Task: estimate the r²SCAN result for SrMn2AlAsO3 in I4mm.
Answer: highest magnetic moment on any atom 3.84 Bohr magnetons, net magnetization 0.00 T and min(E$_{non}$-FM) − E$_{FM}$ -247.2 meV per magnetic atom

Task: estimate the r2SCAN+rVV10 result for Cu(SCN)$_{2}$ in P-1, #2.
Answer: highest magnetic moment on any atom 0.48 Bohr magnetons, net magnetization 0.00 T and min(E$_{non}$-FM) − E$_{FM}$ -19 meV per magnetic atom
In the lab, Cu(SCN)2 (P-1) shows an ordered moment of 0.3 μB (triclinic chain structure, for Cu, 1.4 K, powder neutron diffraction).

Task: estimate the r²SCAN result for Pd2MnIn in Fm-3m (remark: the magnetic order is undecided).
Answer: highest magnetic moment on any atom 4.22 Bohr magnetons, net magnetization 0.80 T, magnitude of the spin polarisation of the Fermi-level density of states 18 % and min(E$_{non}$-FM) − E$_{FM}$ 2 meV per magnetic atom
In the lab, it shows an ordered moment of 4.3 μB (powder, for Mn, neutron diffraction).

Q: What does r2SCAN+U+rVV10 give for PbMnO$_{3}$ in R-3c, #167?
A: The highest magnetic moment on any atom is 3.04 Bohr magnetons, the net magnetization is 0.62 T, the magnitude of the spin polarisation of the Fermi-level density of states is 82 % and the min(E$_{non}$-FM) − E$_{FM}$ is 62.5 meV per magnetic atom.

Q: What does r2SCAN+rVV10 give for CoAu$_{2}$Mo$_{2}$Te$_{5}$ in R-3m, #166 (remark: the magnetic order is undecided)?
A: The highest magnetic moment on any atom is 1.05 Bohr magnetons, the net magnetization is 0.14 T, the magnitude of the spin polarisation of the Fermi-level density of states is 60 % and the min(E$_{non}$-FM) − E$_{FM}$ is 0.0 meV per magnetic atom.

Q: What does r2SCAN+U give for PaMo$_{3}$O$_{10}$ in P6mm, #183?
A: The highest magnetic moment on any atom is 0.43 Bohr magnetons, the net magnetization is 0.19 T and the min(E$_{non}$-FM) − E$_{FM}$ is 1 meV per magnetic atom.

Task: estimate the r2SCAN+U result for MnGeBO$_{5}$ in Pnnm, #58.
Answer: highest magnetic moment on any atom 3.22 Bohr magnetons, net magnetization 0.00 T and min(E$_{non}$-FM) − E$_{FM}$ -68 meV per magnetic atom

Task: estimate the r²SCAN result for Fe4AlGeO8 in P21.
Answer: highest magnetic moment on any atom 3.61 Bohr magnetons and min(E$_{non}$-FM) − E$_{FM}$ 18 meV per magnetic atom